| Formula | Space group | Case | experimental value | Functional | Remark | Result |
|---|---|---|---|---|---|---|
| HgHf2Ti | P4/mmm | - | - | r²SCAN | without LO-TO splitting | ω_max(Γ) 237 cm^-1 |
| zinc blende beryllium selenide | - | sheared by +4.5% between the [001] and [110] axes | unstrained BeSe (adamantine, F-43m): band gap 4.3 eV (300 K) | HLE16 | - | calculated energy gap 3.93 eV |
| α-iron disilicide | - | under uniaxial strain of -1% in the [001] direction | unstrained FeSi2 (β, Cmce): band gap 0.89 eV (direct, optical absorption) | HSEsol | - | calculated energy gap 0.00 eV |
| ordered BeZn1.5Cd0.5Se1.5S0.5Te | P1, No. 1 | - | - | GGA-PBEsol | - | ΔHf -0.57 eV atom⁻¹ |
| LT-TiPtGe | - | - | - | PET-OMat-S (machine-learned potential) | without LO-TO splitting | ω_max(Γ) 235 cm^-1 |
| 2H-WS2 | P63/mmc | +1.5% uniaxial strain along [11-20] | unstrained WS2 (P63/mmc): volume 17.68 Å³/atom (diffraction) | r²SCAN+rVV10 | - | volume per atom 18.2 Å³ per atom |
| BaZrAsPO8 | Cm, No. 8 | (001) plane strained biaxially by -0.8% | - | PET-OMAD-S+D3(BJ) (machine-learned potential) | - | volume per atom 14.8 Å³ per atom |
| L12 Ni3Ge | - | - | - | CHGNet 0.3.0 (machine-learned potential) | - | wavenumber of the lowest-lying optical phonon at the Brillouin zone centre (negative if imaginary) 101.0 cm^-1 |